First-principles data

wurtzite aluminum nitride, (11-20) surface, 9.3 Å film by HSE06@PBE -> calculated E<sub>g</sub>^dir 4.294 eV; vs experiment: bulk AlN (adamantine, P63mc): band gap = 6.2 eV (300 K)
Pb<sub>2</sub>SSe (P4/mmm), (110) surface, 6.0 Å film by DFT-LDA -> calculated E<sub>g</sub>^dir 1.293 eV; vs experiment: bulk PbS0.5Se0.5 (alloy, Fm-3m): band gap = 0.33 eV (300 K)